DFT results

hexagonal LiH [P6₃/mmc] by DFT (PBE) => incompressibility 30 GPa [lab value: LiH (Fm-3m): bulk modulus = 31.67 GPa (single crystal, 298 K, natural Li isotopes, adiabatic)]
Sc2InGaO6 [P-3m1] by MACE-MPA-0+D3(BJ) (machine-learned potential) => incompressibility 155 GPa
SrZrC4 [C2/m] by SevenNet-0 (machine-learned potential) => incompressibility 98 GPa
orthorhombic WVN₂ [Pmm2] by DFT (PBEsol) => incompressibility 378 GPa
hexagonal InAlS₃ [P6₃/mmc] by DFT (PBEsol) => incompressibility 85 GPa
trigonal ordered In₀.₅Ga₀.₅Sb [P3m1] by PET-OMAD-S (machine-learned potential) => incompressibility 44 GPa
tetragonal ordered Ca₀.₅Sr₀.₅HfO₃ [P4/mmm] by SevenNet-0 (machine-learned potential) => incompressibility 167 GPa
InN [F-43m] by DFT (PBEsol) => incompressibility 135 GPa [lab value: InN (P63mc): bulk modulus = 125.5 GPa (powder, x-ray diffraction in a diamond-anvil cell)]
monoclinic ordered Cd₀.₈Hg₀.₂Se [Cm] by Stillinger-Weber (force field) => incompressibility 53 GPa
AlB4N5 [R3m] by PET-MAD-S 1.6 (machine-learned potential) => incompressibility 311 GPa
tetragonal In₂NAs [P4̄m2], with the lattice vectors of In₂NP by DFT (PBEsol) => incompressibility 106 GPa
cubic CuCd₃ [Pm3̄m] by r2SCAN meta-GGA => incompressibility 76 GPa